First-principles data

With HISS, we obtain for the Zr-Pd-Ni-Al compound Zr2PdNi3Al2 (space group P3m1) a volume per atom of 15.0 Å³/atom. Calculations on B2 MnPd (space group Pm-3m) (-2% biaxial strain in the (110) plane) with DFT-LDA (remark: not the ground state) yield a volume per atom of 13.6 Å³/atom. As measured, unstrained MnPd (Pm-3m) has a volume of 15.63 Å³/atom (diffraction). Calculations on Na2CdSiS3Te (space group Cm) with r²SCAN+SOC yield a volume per atom of 25.3 Å³/atom. Calculations on Cu3VSe3Te (space group R3m) with r2SCAN meta-GGA yield a volume per atom of 22.7 Å³/atom.